First-principles data

rigid-ion Morse (force field) predicts that orthorhombic Sn2GeSiO8 [Cmmm] (-1.2% [001] uniaxial strain) has a volume per atom of 10.3 Å³/atom.
r2SCAN+rVV10 predicts that GaAl5P3As3 [P3m1] (+2% biaxial strain in the (0001) plane, other dimensions held) has a direction-averaged hole mass m_h (harmonic mean) of 0.295 m_e.
LDA+U gives AgSbTi2O6 [R3] (-0.75% biaxial strain in the (0001) plane) (remark: doubtful: it relaxed to a cell whose proportions differ from the given one's by over 8%) a direction-averaged hole mass m_h (harmonic mean) of 1.971 m_e, an energy relative to the unstrained structure of 0.881 meV atom⁻¹ and a ⟨σ_∥⟩ (tension positive) of -1.548 GPa.
rev-vdW-DF2 gives monoclinic CdZnBr4 [P2/m] a mass density of 5.050 g/cm³, an average nearest-neighbor distance of 2.678 Å, a lattice parameter a of 6.234 Å, a unit cell dimension b of 3.874 Å, a unit-cell parameter c of 6.772 Å and a β (conventional cell) of 90.47 degrees.
Experiment gives Na (Im-3m) a volume of 37.71 Å³/atom (5 K, diffraction). LDA gives tetragonal Na [I4/mmm] a volume per atom of 33.3 Å³/atom.
PBEsol gives cubic LaO [Fm-3m] an elastic constant C44 of 50.87 GPa.
MACE-MPA-0 (machine-learned potential) predicts that orthorhombic TiIrO4 [Pmmm] has a volume per atom of 11.0 Å³/atom.
PBEsol predicts that hexagonal LiCuS [P63/mmc] has an effective mass of electrons of 0.15 m_e.
MACE-MPA-0 (machine-learned potential) gives orthorhombic TiSi3O8 [Fmm2] a volume per atom of 19.6 Å³/atom.
r2SCAN gives an isolated sheet of WMoS2Se2 (uniaxial ε = +3.2% along the shortest lattice translation) a lowest optical-branch frequency at the BZ center (negative for an imaginary mode) of 116.2 cm-1.
vdW-DF-cx predicts that rhombohedral MgZn4S3Se2 [R3m] (ε_biax = -1.6% in the (0001) plane) has a direction-averaged hole mass m_h (harmonic mean) of 0.371 m_e, an energy relative to the unstrained structure of 4.051 meV atom⁻¹ and a ⟨σ_∥⟩ (tension positive) of -2.053 GPa.
Measurements on unstrained KMgBi (P4/nmm) find a band gap of 0.02 eV (single crystal, 5.2 K, scanning tunnelling spectroscopy). r2SCAN0 gives tetragonal KMgBi [P4/nmm] ([100]–[001] shear strain: +0.75%) a calculated min. direct gap of 1.870 eV.